Co3Ge2S2 (R-3m), +6.75% shear strain between [0001] and [1-100]
functional: r2SCAN
calculated band gap: 0.00 eV

CdTl2GeS4 (I-42m)
functional: HSE06
calculated band gap: 1.59 eV

Pb4GaVO8 (Cmmm), at 2 GPa
functional: HSE06
calculated band gap: 1.97 eV

C4H7BrINS2 (Cc)
functional: M08-HX
calculated band gap: 5.97 eV

lanthanum (La) (I4/mmm)
functional: PBEsol+D3
calculated band gap: 0.00 eV
measured: La (Fm-3m): band gap = 0 eV (a metal, no gap)

Cr7V (I4/mmm)
functional: HISS
calculated band gap: 0.00 eV

FeLaBaO4 (I4mm)
functional: r2SCAN
calculated band gap: 0.00 eV

PtSn2VSe8 (P3m1), -1.6% uniaxial strain along [0001]
functional: HSEsol
calculated band gap: 0.00 eV

Na2LiCa6N3Se3 (C2/m), -1.5% biaxial strain in the (100) plane
functional: HSE06
calculated band gap: 1.69 eV

SnTiSr3O7 (I4mm)
functional: HSE06
calculated band gap: 3.51 eV

PtAgF6 (R-3), at 4 GPa
functional: vdW-DF-C09
calculated band gap: 0.00 eV

beryllium telluride (BeTe) (P42/mnm)
functional: rMS-RPBEl
calculated band gap: 2.21 eV
measured: BeTe (zinc blende, F-43m): band gap = 2.8 eV (300 K, indirect, optical reflection)